{"formula": "CaAu₂O₄", "sg": "No. 141", "observed": "CaAu2O4 (I41/a): volume 12.86 Å³/atom (diffraction)", "xc": "r2SCAN+U", "volume [Å³ per atom]": 16.9}
{"formula": "Sr₂SiS₄", "sg": "No. 4", "observed": "Sr2SiS4 (monoclinic, P21/m): density 3.23 g/cm³ (X-ray density)", "xc": "r2SCAN+rVV10", "density [g/cm³]": 3.26, "energy above competing phases [meV/atom]": -65, "cohesive energy [eV/atom]": 4.84}
{"formula": "Nb₃AlC₂", "sg": "No. 194", "xc": "r²SCAN", "resistivity at 300 K of a square wire 8 nm wide in r2SCAN, with any correction for spin-orbit coupling [μΩ cm]": 83.8, "Drude lifetime of the electrons at 300 K [fs]": 14.9, "phonon-limited resistivity at 77 K by Ziman's formula in r2SCAN, with any correction for spin-orbit coupling [μΩ cm]": 5.21, "plasma energy in r2SCAN [eV]": 2.37, "rise of the phonon-limited resistivity with temperature at 300 K in r2SCAN, with any correction for spin-orbit coupling [% per K]": 0.457, "ratio of the highest to the lowest resistivity by direction in r2SCAN, with any correction for spin-orbit coupling": 1.62}
{"formula": "Ba₂SrUO₆", "sg": "No. 225", "xc": "PBEsol with ACBN0's U's", "mean U of the most electronegative anion's p shell by ACBN0 [eV]": 7.0}
{"formula": "YZrSn", "sg": "No. 139", "xc": "r²SCAN", "magnetic moment [μB per atom]": 0.51}
{"formula": "SrMg₂O₃", "sg": "No. 36", "xc": "HSE06", "formation energy [eV per atom]": -2.68}
{"formula": "Ti2O3", "sg": "C2/c", "observed": "Ti2O3 (R-3c): volume 10.53 Å³/atom (diffraction)", "xc": "r2SCAN+U", "volume [Å³ per atom]": 10.8}
{"formula": "Sc₂ZnGe₂", "sg": "No. 127", "case": "(221) surface", "xc": "r²SCAN", "work function [eV]": 3.96}